First-principles data

| Compound | Space group | System | experiment | Method | Calculated Eg (direct) [eV] |
|---|---|---|---|---|---|
| Mg2SSe(11-20) slab | R3m, #160 | 14.2 Å thick | - | HSE06@PBE | 3.919 |
| CdSbS2Cl(001) slab | Pnma, #62 | 12.8 Å thick | - | DFT-HSE06 | 1.651 |
| Hg3SeTe2(11-20) slab | P3m1, #156 | 9.1 Å thick | - | DFT-HSE06 | 1.241 |
| ZnSnO3(001) slab | C2/m, #12 | 22.6 Å thick | bulk ZnSnO3 (R-3): optical gap 3.7 eV (at an unstated temperature, by optical absorption) | DFT-PBEsol | 1.707 |
| InGaSSe | R3m, #160 | 2D form, 2L | - | HSE06@PBE | 1.976 |
| In2PAs | P3m1 | (11-20) surface, 8.4 Å film | - | revTPSS | 1.479 |
| cubic Ag2O | Pn-3m | - | band gap 1.46 eV | DFT-HSE06 | 1.126 |
| Al2SiO5(001) slab | Cmcm, #63 | 13.6 Å thick | bulk Al2SiO5 (Pnma): band gap 9.1 eV (single crystal, XPS valence edge plus core-level electron energy loss onset) | HSE06@PBE | 6.890 |
| SnSi2(11-20) slab | P3m1, #156 | 8.3 Å film with H-terminated surfaces | - | DFT-HSE06 | 1.822 |
| wurtzite BP | - | - | BP (F-43m): smallest direct gap 4.25 eV (film, photo- and electroreflectance) | DFT (LDA) | 2.716 |
| KC(100) slab | Immm, #71 | 7.0 Å thick | - | HSE03 | 3.757 |
| InGaAlSb3(11-20) slab | P3m1, #156 | 4.4 Å thick | - | SCAN | 1.422 |